Within Stillinger-Weber (force field), Cd2HgZn2S5 (#160) is found to have a V/N of 22.7 Å^3/atom. Within PBEsol+D3(BJ), the (11-20) surface of Al2CS (R3m) (8.7 Å film) (remark: doubtful: it includes the strain energy of another functional's geometry) is found to have a surface energy σ of 1.58 J m⁻². Li2GeO3 (#36) was studied in PBE+D3(BJ) (remark: doubtful: it includes the strain energy of another functional's geometry), where its ΔHf equals -1.99 eV atom⁻¹. BaSrTi2O6 (#123) was studied in DFT-PBEsol, where its ΔHf equals -3.25 eV atom⁻¹. Substitutional In on the Ge site (In_Ge) in GeCS4 (#82) (1 in 5) was studied in DFT-r2SCAN, where its cell parameter a equals 5.376 Å, its cell parameter along the c axis equals 8.350 Å, its mean dopant–neighbour distance over the 4 closest atoms equals 2.483 Å and its volume change per atom equals 1.754 %. BaN2 (C2/c) was studied in DFT-PBE, where its near-Fermi-level density of states (DOS, window half-width ≈ 0.2 eV) equals 0.448 states/eV per atom. Within DFT-PBEsol, the (11-20) surface of Ge3Si2C (P3m1) (3.7 Å film) is found to have a ⟨dNN⟩ of 2.092 Å, a slab thickness between the outermost nuclei of 2.852 Å and a smallest interatomic separation of 1.811 Å. SnGeSi2O8 (#1) was studied in DFT-r2SCAN, where its me* equals 0.67 m₀. Within DFT-PBE, the (10-10) NiAs-type IrSn surface (13.8 Å film) (remark: doubtful: it includes the strain energy of another functional's geometry) is found to have a surface energy σ of 1.16 J m⁻². Within r2SCAN+D3(BJ), Hf3Zr2S9Se (#8) is found to have a mean interlayer distance of 5.912 Å. The (11-20) surface of LiGaS2 (R3m) (7.2 Å film) was studied in HSE06@PBE, where its VBM depth below vacuum equals 7.12 eV. Within DFT-r2SCAN, the (110) Ti2CN surface (#123) (6.4 Å film) is found to have a near-Fermi-level density of states (DOS, window half-width ≈ 0.2 eV) of 0.294 states/eV per atom. Within DFT-PBEsol, a neutral Cu-on-Al antisite (site 3 of 4) in CuAl7 (C2/m) (32-atom cell) is found to have a near-Fermi-level density of states (DOS, window half-width ≈ 0.4 eV) of 0.371 states/eV per atom. the (010) Ti3SeS2 surface (#8) (4.9 Å film) was studied in DFT-PBEsol, where its electron work function equals 4.00 eV. the (001) C49 TiSi2 surface (7.2 Å film) was studied in DFT-PBE, where its near-Fermi-level density of states (DOS, window half-width ≈ 0.2 eV) equals 0.459 states/eV per atom. Within vdW-DF, a two-dimensional structure of Pd3P2S8 (#164) (2 layers) is found to have a VBM depth below vacuum of 6.18 eV. Substitutional As on the Se site (As_Se) (site 1 of 6) in HfZrSnSe6 (#156) (1 in 24) was studied in DFT-HSE06 (remark: doubtful), where its net spin magnetic moment per cell equals 1 Bohr magnetons. Substitutional Cl on the Se site (Cl_Se) in β-InSe (#194) (1 in 16) was studied in PET-OMat-S (machine-learned potential) (remark: doubtful: it includes the strain energy of another functional's geometry), where its substitution energy equals -0.11 eV. Within PBE+D2, the (110) Heusler LiAg2Sn surface (4.6 Å film) (remark: doubtful: it includes the strain energy of another functional's geometry) is found to have a surface energy σ of 1.23 J m⁻². Zr4TiCN4 (#71) was studied in TPSS (remark: doubtful: it includes the strain energy of another functional's geometry), where its ΔHf equals -1.67 eV atom⁻¹. Within DFT (LDA), the (110) sphalerite-type CdTe surface (13.6 Å film) is found to have a ⟨dNN⟩ of 2.751 Å, a slab thickness between the outermost nuclei of 11.83 Å and a smallest interatomic separation of 2.734 Å. the (010) Nb2O5 surface (#59) (19.3 Å film) was studied in HSE06@PBE, where its calculated smallest direct gap equals 3.840 eV. In the lab, bulk Nb2O5 (orthorhombic T-phase, Pbam) shows a band gap of 3.42 eV (powder, UV-vis spectroscopy). Within DFT (LDA), the (010) Pt3Ge surface (#12) (11.7 Å film) is found to have a near-Fermi-level density of states (DOS, window half-width ≈ 0.2 eV) of 0.608 states/eV per atom. Sn3Hf3S6TeSe5 (P31m) was studied in PBE+D3(BJ), where its ΔE_mix vs. P3m1 SnHfS2Se2 and P3m1 SnHfS2Te2 equals 5.419 meV atom⁻¹.